First-principles data

Rb4IrAuC4 in P-3m1, (11-20) surface, 5.5 Å film; DFT (PBE); ionization potential (IP) 1.12 eV
rock salt ZnO(001) slab, 4.3 Å thick; HSE06@PBE; ionization potential (IP) 6.61 eV; vs measured: ZnO (P63mc): ionisation energy = 7.3 eV (n-type, depends on adsorbed gases)
Sb2Se3 in Pnma, sheet, 1 layer; hybrid DFT (HSE06); ionization potential (IP) 5.57 eV; vs measured: Sb2Se3 (orthorhombic, Pbnm setting, Pnma): ionisation energy = 5.13 eV ((100) face, XPS valence band edge and secondary electron cut-off)
GaAlP2(11-20) slab in R3m, 7.7 Å thick; HSE06@PBE; ionization potential (IP) 6.01 eV
HfZrN2Cl2, Zr-site In (In(Zr)) in a sheet, 1-in-4 replacement; DFT (PBE) (remark: doubtful); ionization potential (IP) 6.83 eV
BN in P-6m2, nanosheet, 1 layer thick; hybrid DFT (HSE06); ionization potential (IP) 6.59 eV
GeSc2Te4(100) slab in I-4m2, 5.8 Å thick; DFT (LDA); ionization potential (IP) 5.15 eV
Zn5SSe2Te2 in R3m, (11-20) surface, 6.2 Å film; DFT (PBE); ionization potential (IP) 5.54 eV